Computed values

With MACE-MPA-0 (machine-learned potential), we obtain for hexagonal diamond Sn (space group P6<sub>3</sub>/mmc) an elastic constant C44 of 16.65 GPa.
Calculations on VHfCN (space group R3m) with MACE-MPA-0 (machine-learned potential) yield an elastic constant C44 of 127.5 GPa, a Poisson's ratio (Hill average) of 0.270, a longitudinal speed of sound in a polycrystal of 6.479 km/s, a transverse speed of sound in a polycrystal of 3.637 km/s and an elastic Debye temperature of 549.5 K.
With GGA-PBEsol, we obtain for MnCoC<sub>2</sub>O<sub>6</sub> (space group R-3) an elastic constant C44 of 43.32 GPa, a largest spin moment on one atom of 4.068 μB, a Poisson's ratio (Hill average) of 0.316, a longitudinal speed of sound in a polycrystal of 6.628 km/s, a transverse speed of sound in a polycrystal of 3.438 km/s and an elastic Debye temperature of 541.2 K.
With GGA-PBEsol, we obtain for ordered Si<sub>0.5</sub>Sn<sub>0.5</sub> (space group P6<sub>3</sub>mc) an elastic constant C44 of 30.58 GPa, a Poisson's ratio (Hill average) of 0.244, a Vickers hardness (empirical estimate) of 5.804 GPa, a longitudinal speed of sound in a polycrystal of 5.004 km/s, a transverse speed of sound in a polycrystal of 2.910 km/s and an elastic Debye temperature of 321.0 K.
With PET-OMat-S (machine-learned potential), we obtain for In<sub>3</sub>As<sub>2</sub>Sb (space group P3m1) an elastic constant C44 of 18.06 GPa.
With GGA-PBEsol, we obtain for cubic perovskite BaRuO<sub>3</sub> (at 4 GPa) an elastic constant C44 of 94.74 GPa, a largest spin moment on one atom of 0.546 μB, a Poisson's ratio (Hill average) of 0.288, a longitudinal speed of sound in a polycrystal of 6.482 km/s, a transverse speed of sound in a polycrystal of 3.539 km/s and an elastic Debye temperature of 509.5 K.
In the lab, TiN (Fm-3m) shows a C44 of 163 GPa (cubic), a Poisson's ratio of 0.19 (polycrystal, 298 K), a longitudinal speed of sound of 9.4 km/s (Brillouin scattering), a transverse speed of sound of 5.72 km/s (Brillouin scattering) and a Debye temperature of 650 K. Calculations on rock-salt TiN (space group Fm-3m) with LDA yield an elastic constant C44 of 176.0 GPa, a Poisson's ratio (Hill average) of 0.232, a longitudinal speed of sound in a polycrystal of 10.38 km/s, a transverse speed of sound in a polycrystal of 6.134 km/s and an elastic Debye temperature of 968.1 K.
With GGA-PBEsol, we obtain for LiAgPbN2 (space group P-4m2) an elastic constant C44 of 28.82 GPa, a Poisson's ratio (Hill average) of 0.320, a longitudinal speed of sound in a polycrystal of 4.087 km/s, a transverse speed of sound in a polycrystal of 2.105 km/s and an elastic Debye temperature of 285.9 K.
Calculations on NiHfO<sub>3</sub> (space group R-3) with SevenNet-l3i5 (machine-learned potential) yield an elastic constant C44 of 59.22 GPa, a Poisson's ratio (Hill average) of 0.338, a longitudinal speed of sound in a polycrystal of 5.472 km/s, a transverse speed of sound in a polycrystal of 2.708 km/s and an elastic Debye temperature of 401.5 K.
With PET-OMAD-S (machine-learned potential), we obtain for YSc<sub>2</sub>InN<sub>4</sub> (space group I-4m2) an elastic constant C44 of 124.5 GPa.
In experiments on Au (Fm-3m), the C44 is 45.4 GPa (single crystal, 0 K). Calculations on face-centered cubic Au with rVV10 yield an elastic constant C44 of 23.50 GPa.
With PET-OMat-S (machine-learned potential), we obtain for Mn2CoPdSb2 (space group R3m) an elastic constant C44 of 41.34 GPa.
With LDA, we obtain for Pb2Sn2S3Se (space group R3m) an elastic constant C44 of 55.20 GPa, a Poisson's ratio (Hill average) of 0.256, a longitudinal speed of sound in a polycrystal of 3.952 km/s, a transverse speed of sound in a polycrystal of 2.262 km/s and an elastic Debye temperature of 258.0 K.
Calculations on Au5AgSn6 (space group P-3m1) with SevenNet-0 (machine-learned potential) yield an elastic constant C44 of 12.08 GPa.
With PET-OMat-S+D3(BJ) (machine-learned potential), we obtain for ordered AlP<sub>0.8</sub>As<sub>0.2</sub> (space group I-4) an elastic constant C44 of 59.23 GPa, a Poisson's ratio (Hill average) of 0.274, a Vickers hardness (empirical estimate) of 6.837 GPa, a longitudinal speed of sound in a polycrystal of 7.371 km/s, a transverse speed of sound in a polycrystal of 4.115 km/s and an elastic Debye temperature of 496.6 K.
In experiments on NaAlSi (P4/nmm), the Debye temperature is 385 K (tetragonal anti-PbFCl type, calorimetric, low-temperature heat capacity). With SevenNet-l3i5 (machine-learned potential), we obtain for NaAlSi (space group P4/nmm) an elastic constant C44 of 12.93 GPa, a Poisson's ratio (Hill average) of 0.305, a longitudinal speed of sound in a polycrystal of 4.993 km/s, a transverse speed of sound in a polycrystal of 2.645 km/s and an elastic Debye temperature of 319.9 K.
With LDA, we obtain for ScPdSb (space group F-43m) (lattice fixed to that of ScNiSb) an elastic constant C44 of 78.15 GPa, a Poisson's ratio (Hill average) of 0.350, a longitudinal speed of sound in a polycrystal of 5.973 km/s, a transverse speed of sound in a polycrystal of 2.866 km/s and an elastic Debye temperature of 367.2 K.
With PET-OMat-S (machine-learned potential), we obtain for Re<sub>3</sub>Co<sub>3</sub>Pt<sub>2</sub> (space group P-6m2) an elastic constant C44 of 104.3 GPa.
Calculations on SiPb (space group P63/mmc) with SevenNet-l3i5 (machine-learned potential) yield an elastic constant C44 of 24.39 GPa, a Poisson's ratio (Hill average) of 0.399, a longitudinal speed of sound in a polycrystal of 2.655 km/s, a transverse speed of sound in a polycrystal of 1.089 km/s and an elastic Debye temperature of 122.1 K.
Calculations on Fe<sub>2</sub>Mn<sub>3</sub> (space group I4/mmm) with PET-OMat-S (machine-learned potential) (remark: not the ground state) yield an elastic constant C44 of 118.0 GPa, a Poisson's ratio (Hill average) of 0.328, a longitudinal speed of sound in a polycrystal of 5.791 km/s, a transverse speed of sound in a polycrystal of 2.929 km/s and an elastic Debye temperature of 438.2 K.
Calculations on beta-Hg with GGA-PBEsol yield an elastic constant C44 of -1.99 GPa.
As measured, Pd (Fm-3m) has a C44 of 71.6 GPa (fcc), a Poisson's ratio of 0.39 (fcc, 298 K, annealed), a longitudinal speed of sound of 4540 m/s, or 4.54 km/s (fcc, 293 K), a transverse speed of sound of 1900 m/s, or 1.9 km/s (fcc) and a Debye temperature of 275 K (fcc, calorimetric, approximate). Calculations on fcc Pd with RPBE yield an elastic constant C44 of 56.98 GPa, a Poisson's ratio (Hill average) of 0.380, a longitudinal speed of sound in a polycrystal of 4.219 km/s, a transverse speed of sound in a polycrystal of 1.858 km/s and an elastic Debye temperature of 249.0 K.
With Stillinger-Weber (force field), we obtain for ordered HgS<sub>0.5</sub>Se<sub>0.25</sub>Te<sub>0.25</sub> (space group P3m1) an elastic constant C44 of 17.53 GPa, a Poisson's ratio (Hill average) of 0.352, a longitudinal speed of sound in a polycrystal of 3.126 km/s, a transverse speed of sound in a polycrystal of 1.495 km/s and an elastic Debye temperature of 165.4 K.
Calculations on ordered MgAl<sub>0.5</sub>Ga<sub>1.5</sub>O<sub>4</sub> (space group R-3m) with SevenNet-l3i5 (machine-learned potential) yield an elastic constant C44 of 66.20 GPa, a Poisson's ratio (Hill average) of 0.302, a longitudinal speed of sound in a polycrystal of 7.567 km/s, a transverse speed of sound in a polycrystal of 4.028 km/s and an elastic Debye temperature of 611.2 K.
With MACE-MPA-0+D3(BJ) (machine-learned potential), we obtain for BaSr2Hf3O9 (space group P-3m1) an elastic constant C44 of 110.5 GPa, a Poisson's ratio (Hill average) of 0.252, a longitudinal speed of sound in a polycrystal of 6.235 km/s, a transverse speed of sound in a polycrystal of 3.590 km/s and an elastic Debye temperature of 490.1 K.
When Na (Im-3m) is measured, the C44 is 4.31 GPa (single crystal, 300 K) and the Poisson's ratio is 0.361 (Voigt-Reuss-Hill average of measured elastic constants). With GGA-PBE, we obtain for bcc Na an elastic constant C44 of 6.11 GPa and a Poisson's ratio (Hill average) of 0.344.
With PET-OMat-S+D3(BJ) (machine-learned potential), we obtain for HfSnS<sub>4</sub> (space group P-3m1) an elastic constant C44 of 11.69 GPa and a Poisson's ratio (Hill average) of 0.236.
Calculations on Mg<sub>2</sub>Co<sub>3</sub>Pd<sub>3</sub>C<sub>2</sub> (space group P-4m2) with MACE-MPA-0 (machine-learned potential) yield an elastic constant C44 of 38.13 GPa, a Poisson's ratio (Hill average) of 0.336, a longitudinal speed of sound in a polycrystal of 5.256 km/s, a transverse speed of sound in a polycrystal of 2.615 km/s and an elastic Debye temperature of 378.4 K.
In the lab, BN (P63mc) shows a Knoop hardness of 3400 kgf/mm², or 33.34 GPa (wurtzite), a longitudinal speed of sound of 16 km/s (wurtzite, orientational average, inelastic X-ray scattering), a transverse speed of sound of 11450 m/s (wurtzite, orientational average, inelastic X-ray scattering) and a Debye temperature of 1400 K (wurtzite, 300 K). In the lab, BN (F-43m) shows a Poisson's ratio of 0.12 (single crystal, dense-aggregate value from single-crystal elastic constants). Calculations on w-BN (space group P6<sub>3</sub>mc) with GFN1-xTB (tight binding) yield an elastic constant C44 of 308.7 GPa, a Poisson's ratio (Hill average) of 0.145, a Vickers hardness (empirical estimate) of 54.53 GPa, a longitudinal speed of sound in a polycrystal of 15.79 km/s, a transverse speed of sound in a polycrystal of 10.18 km/s and an elastic Debye temperature of 1840 K.
With PET-MAD-S 1.6 (machine-learned potential), we obtain for SrSiN2 (space group P4/nmm) an elastic constant C44 of 90.52 GPa.
Calculations on CaMg<sub>2</sub>PBi (space group P3m1) with PET-OMAD-S (machine-learned potential) yield an elastic constant C44 of 34.61 GPa.
Calculations on Y<sub>3</sub>TlZnP<sub>4</sub> (space group P-43m) with LDA yield an elastic constant C44 of 4.38 GPa.